crystal  symmetry  case  theory  remark  result  experiment
Ir4Sb4TeS3  R3  -  DFT (r2SCAN)  -  ΔHf -0.53 eV atom⁻¹  -
triclinic C4H5BrN2O  P-1, #2  -  rVV10  doubtful  electron effective mass 4.12 m0  -
hexagonal TiS (titanium sulfide)  P-6m2, #187  -  hybrid DFT (HSE06)  -  D(E) averaged from about 0.2 eV below to about 0.2 eV above EF 0.092 states/eV per atom  -
tetragonal ZrCrIr6 intermetallic  P4/mmm, #123  keeping the TaCrIr6 lattice  DFT (r2SCAN)  -  average nearest-neighbor distance 2.670 angstrom; average nearest-neighbor distance at the 12-coordinate Zr site 2.770 angstrom  -
monoclinic Mg8Cu5AuGe2 (magnesium copper gold germanide)  C2/m, #12  at a pressure of 8 GPa  DFT (r2SCAN)  -  D(E) averaged from about 0.4 eV below to about 0.4 eV above EF 0.253 states/eV per atom  -
rhombohedral MoSn2S3Se3  R3, #146  -  MACE-MPA-0 (machine-learned potential)  doubtful: it includes the strain energy of another functional's geometry  ΔHf -0.39 eV atom⁻¹  -
RhCu4Al5  C2/m  +1.5% biaxial strain in the (010) plane  hybrid DFT (HSE06)  -  D(E) averaged from about 0.2 eV below to about 0.2 eV above EF 0.234 states/eV per atom; ΔE vs. the undeformed cell 4.908 meV atom⁻¹; mean in-plane normal stress in the tension-positive convention 3.608 GPa  -
C14H12N2O4  P-1  -  HSE06+D3(BJ)  -  calculated E_gap 4.03 eV  -
tetragonal HgI (mercury iodide)  I4/mmm, #139  (001) plane strained biaxially by -2%  DD-r2SCANH  -  calculated E_gap 2.39 eV  HgI (I4/mmm): band gap 2.37 eV (at 300 K, by optical absorption, on a single crystal)
tetragonal LiMgBN2  I-4m2, #119  -  AM05+U  -  electron effective mass 0.49 m0  -
monoclinic CH4N2O  P2_1/c, #14  -  SCAN0  -  calculated E_gap 7.20 eV  -
tetragonal VRh2 intermetallic  I4/mmm, #139  -  MACE-MPA-0 (machine-learned potential)  -  elastic constant C44 109.0 GPa; isotropic Poisson ratio (VRH) 0.307; aggregate compressional wave velocity VP 5.767 km s⁻¹; aggregate shear-wave velocity VS 3.045 km s⁻¹; Debye characteristic temperature from elastic data 421.9 K  -
orthorhombic GaBN2  Aem2, #39  -  r2SCAN+rVV10  -  crystallographic density Dx 4.232 g/cm3; average nearest-neighbor distance 1.552 angstrom; a-axis lattice constant 5.811 angstrom; unit cell dimension b 6.116 angstrom; lattice constant c 4.792 angstrom; average nearest-neighbor distance at the 3-coordinate Ga site 1.838 angstrom  -
tetragonal MnMo7 intermetallic  P4/mmm, #123  -  DFT (r2SCAN)  -  magnetic moment 0.27 μB per atom  -
tetragonal Hf2ZrTiO8 (hafnium zirconium titanium oxide)  P-42m, #111  (001) plane strained biaxially by -0.5%  DFT (PBEsol)  -  V/N 10.5 Å³ per atom  -
YCuO3  R-3c  -  DFT (PBEsol)  -  ΔHf -2.06 eV atom⁻¹  -
monoclinic YPtSiGe  Cm, #8  -  DFT (PBEsol)  -  V/N 18.5 Å³ per atom  -
tetragonal Na2AlBSe4  I-4, #82  -  DFT (r2SCAN)  -  V/N 22.9 Å³ per atom  -
rhombohedral NiCr2SnO6 (nickel chromium tin oxide)  R3, #146  -  BEEF-vdW  -  maximum local spin moment 2.837 μB  -
trigonal SrRuFeO6 (strontium ruthenium iron oxide)  P-31c, #163  -  DFT (PBEsol)  doubtful: a reported test of magnetic order or of stability may not show what is said of it  magnetic moment 0.00 μB per atom  -
orthorhombic Hf2PdN (hafnium palladium nitride)  Cmcm, #63  uniaxially strained by +3% along [100]  DFT (r2SCAN)  -  a-axis lattice constant 3.273 angstrom; unit cell dimension b 16.56 angstrom; lattice constant c 4.473 angstrom; crystallographic density Dx 13.08 g/cm3; average nearest-neighbor distance 2.368 angstrom; shortest Pd nearest-neighbour distance 2.685 angstrom  -
CaCrO2  P4/mmm  -  DFT (LDA)  not the ground state  magnetic moment 0.44 μB per atom  -
hexagonal Mn3N (manganese nitride)  P6_322, #182  -  DFT (LDA)  doubtful: the average over energy may be far from the value at the Fermi level itself, and can even change the other way  D(E) averaged from about 0.2 eV below to about 0.2 eV above EF 1.158 states/eV per atom; spin polarization P close to the Fermi level 8.12 %  -
rhombohedral Y7LuC3N  R3m, #160  -  DFT (r2SCAN)  -  D(E) averaged from about 0.4 eV below to about 0.4 eV above EF 0.669 states/eV per atom  -
hexagonal BaLi2Si (barium lithium silicide)  P6_3/mmc, #194  -  hybrid DFT (HSE06)  -  D(E) averaged from about 0.2 eV below to about 0.2 eV above EF 0.124 states/eV per atom  -
rhombohedral PbZn4Te5 (lead zinc telluride)  R-3m, #166  at a pressure of 2 GPa  DFT (PBEsol)  doubtful  D(E) averaged from about 0.2 eV below to about 0.2 eV above EF 0.291 states/eV per atom  -
trigonal SiBi4Se7  P-3m1, #164  -  r2SCAN+rVV10  -  bulk modulus K 36 GPa  -
K5HCl4  R-3m  -  hybrid DFT (HSE06)  -  crystallographic density Dx 1.849 g/cm3; average nearest-neighbor distance 3.105 angstrom; a-axis lattice constant 4.410 angstrom; lattice constant c 54.10 angstrom; average nearest-neighbor distance at the 6-coordinate Cl site 3.154 angstrom  -
orthorhombic TiTaPt2AlCu3  Pmm2, #25  (001) plane strained biaxially by -1%  OFR2  -  D(E) averaged from about 0.2 eV below to about 0.2 eV above EF 0.618 states/eV per atom  -
monoclinic Sn3Pb3STe5  Cm, #8  -  DFT (r2SCAN)  -  harmonic mean of the directional hole effective masses 0.143 m0  -
SrLa2Nb2O9  I4/mmm  -  PBE0  -  calculated lowest direct band-gap energy E_dir 3.989 eV  -
rhombohedral Li7TaO6 (lithium tantalum oxide)  R3, #146  (10-10) plane strained biaxially by -0.5%  GW (G0W0 from r2SCAN)  -  calculated lowest direct band-gap energy E_dir 7.309 eV  -